Compound & Space group & System & Method & Calculated band gap [eV] & experiment \\
\hline
Be2CoS3 & I-4m2 & - & r2SCANh & 2.34 & - \\
Ba2MgO2Cl2 & I4/mmm & - & HSE06 & 4.79 & - \\
beryllium aluminum oxide & Fd-3m & - & DD-r2SCANH & 10.77 & BeAl2O4 (Pnma): band gap 9.0 eV (approximate value) \\
Mn3SiH & P4mm & - & r2SCAN & 0.00 & - \\
scheelite-type strontium tungstate & - & - & HSE06 & 6.07 & - \\
BaYMgO2(BO3) & P4bm & start: r²SCAN & GW (G0W0 from r2SCAN) & 6.29 & - \\
BaSr2GaO4F & I4/mcm & - & HSE06 & 5.74 & - \\
BaZn(CO3)2 & R-3c & - & HSE06 & 5.89 & - \\
Cs2RbMoO3F3 & R3m & - & r2SCAN & 4.43 & - \\
BaSrB2O5 & P4/nbm & - & DD-r2SCANH with spin-orbit coupling & 7.77 & - \\
Ba8Sb4H2O & I4/mmm & - & r2SCAN+rVV10 & 0.90 & - \\
manganese monochloride & Pm-3m & - & r2SCANh & 0.00 & - \\
SrTc2O6 & P4_2/mnm & - & r2SCAN & 0.00 & - \\
BABF & P-62c & - & HSE06 & 8.30 & optical gap 7.52 eV (UV absorption edge) \\
calcite-type aluminum orthoborate & - & - & HSE06 & 7.94 & - \\
MnFeCo2 & Fm-3m & - & r2SCAN & 0.00 & - \\